## antiperovskite Ca3SnO [Pm-3m], +1.5% biaxial strain in the (111) plane
rev-vdW-DF2 results
theoretical band gap: 0.00 eV

## tetragonal Al2Nb2Zr [P4/mbm, no. 127]
MACE-MPA-0 (machine-learned potential) results
elastic stiffness coefficient c44: 97.48 GPa
polycrystalline Poisson's ratio ν (Hill average): 0.304
isotropic aggregate V_P: 6.568 km/s
polycrystalline transverse sound velocity: 3.484 km/s
Debye characteristic temperature from elastic data: 442.8 K

## CaZnSn [P63mc], at 0.5 GPa
PBEsol results
cell parameter a: 4.606 Å
length of lattice vector c: 7.383 Å
calculated density: 5.489 g/cm^3
average nearest-neighbor distance: 2.829 Å
observed: CaZnSn (P63mc) at ambient pressure: a = 4.621, c = 7.643 Å

## orthorhombic WVS4 [Amm2, no. 38], lattice parameters set to NbWS4 values
r2SCAN+D3(BJ) results
remark: without LO-TO splitting
ω_max(Γ): 428 cm^-1

## tetragonal Cu5Ag [P4/mmm, no. 123]
r2SCAN results
DOS near E_F (about ±0.2 eV): 0.289 states/eV per atom

## rhombohedral In6Ni2CuPd3 [R-3, no. 148]
HSE06 results
theoretical band gap: 0.00 eV

## CaPdO3 [C2/m]
WC results
theoretical E_g^dir: 1.549 eV

## AgCu8 [I4/mmm]
PBEsol results
bulk modulus B: 161 GPa

## rhombohedral Zn4Cd3S6Se [R3m, no. 160]
DD-RSH-CAM results
theoretical E_g^dir: 2.774 eV

## orthorhombic Mo6NbW [Amm2, no. 38]
HSE06 results
theoretical band gap: 0.00 eV

## tetragonal Hg3La2Sr [P4/mmm, no. 123]
HSE06 results
mean atomic volume: 30.7 Å³/atom

## trigonal Al3PAs2 [P3m1, no. 156]
r2SCAN results
remark: without LO-TO splitting
ω_max(Γ): 435 cm^-1

## YInBr6 [C2]
LDA results
bulk modulus B: 15 GPa

## rhombohedral RhNa2CsCl6 [R-3, no. 148], at p = 6 GPa
PBEsol results
theoretical E_g^dir: 2.014 eV

## rhombohedral AlAg2Sr [R-3m, no. 166]
r2SCAN results
ΔE_f: -0.26 eV/atom

## trigonal Hf2VS3Se3 [P3m1, no. 156], lattice parameters set to VPt2S3Se3 values
rVV10 results
remark: without LO-TO splitting
ω_max(Γ): 349 cm^-1